When rock-salt lanthanum monotelluride is calculated with MS2, the density of states within about 0.2 eV of the Fermi level is 0.641 states/eV per atom and the mean Fermi velocity is 7.061 10⁵ m/s.
When MgLi2 intermetallic [Fd-3m] is calculated with PW91, the density of states within about 0.2 eV of the Fermi level is 0.526 states/eV per atom.
We ran DFT (LDA) on CsCl-type LiAg [Pm-3m] and found that its density of states within about 0.2 eV of the Fermi level is 0.293 states/eV per atom.
We ran LDA (VWN) on fluorite-type cobalt disilicide (at p = 15 GPa) and found that its density of states within about 0.2 eV of the Fermi level is 0.313 states/eV per atom and its mean Fermi velocity is 7.937 10⁵ m/s.
When YGa2 intermetallic [P6/mmm] is calculated with DFT (r2SCAN), the density of states within about 0.2 eV of the Fermi level is 0.354 states/eV per atom, the mean Fermi velocity is 6.856 10⁵ m/s, the Drude plasma energy (mean over directions) is 4.781 eV, the Drude plasma energy (in the basal plane) is 5.042 eV, the Drude plasma energy (along c) is 4.211 eV and the resistivity times mean free path, ρλ (mean over directions) is 15.55 10⁻¹⁶ Ω m².
When Na2F (sodium fluoride) [P-3m1] is calculated with PW91, the density of states within about 0.2 eV of the Fermi level is 0.159 states/eV per atom and the mean Fermi velocity is 8.234 10⁵ m/s.
When ε-hafnium dihydride [I4/mmm] is calculated with DFT (LDA), the density of states within about 0.2 eV of the Fermi level is 0.167 states/eV per atom, the Drude plasma energy (mean over directions) is 4.024 eV, the Drude plasma energy (in the basal plane) is 3.975 eV, the Drude plasma energy (along c) is 4.119 eV, the resistivity times mean free path, ρλ (mean over directions) is 18.87 10⁻¹⁶ Ω m² and the resistivity times mean free path, ρλ (in the basal plane) is 19.42 10⁻¹⁶ Ω m².
When IrCu2 intermetallic [I4/mmm] is calculated with DFT-PBE, the density of states within about 0.2 eV of the Fermi level is 0.881 states/eV per atom and the mean Fermi velocity is 3.749 10⁵ m/s.
When D022 vanadium trialuminide (under biaxial strain of +2% in the (001) plane) is calculated with DFT-PBE (remark: doubtful), the density of states within about 0.2 eV of the Fermi level is 0.218 states/eV per atom.
When L12 InPt3 is calculated with DFT (r2SCAN), the density of states within about 0.2 eV of the Fermi level is 0.711 states/eV per atom, the mean Fermi velocity is 4.199 10⁵ m/s, the Drude plasma energy (mean over directions) is 5.018 eV and the resistivity times mean free path, ρλ (mean over directions) is 9.627 10⁻¹⁶ Ω m².
We ran DFT-PBE on W [Im-3m] and found that its density of states within about 0.2 eV of the Fermi level is 0.446 states/eV per atom, its mean Fermi velocity is 8.023 10⁵ m/s, its Drude plasma energy (mean over directions) is 7.678 eV and its resistivity times mean free path, ρλ (mean over directions) is 8.276 10⁻¹⁶ Ω m². In experiments on it, the plasma energy is 7 eV (infrared surface-wave interferometry). In experiments on W (Im-3m), the product of resistivity and mean free path is 10.1 10⁻¹⁶ Ω m² (film, by Fuchs' model, Fuchs-Sondheimer fit of resistivity against thickness).
When cubic niobium carbide is calculated with DFT-PBE, the density of states within about 0.2 eV of the Fermi level is 0.380 states/eV per atom, the mean Fermi velocity is 7.812 10⁵ m/s, the Drude plasma energy (mean over directions) is 7.319 eV and the resistivity times mean free path, ρλ (mean over directions) is 7.263 10⁻¹⁶ Ω m².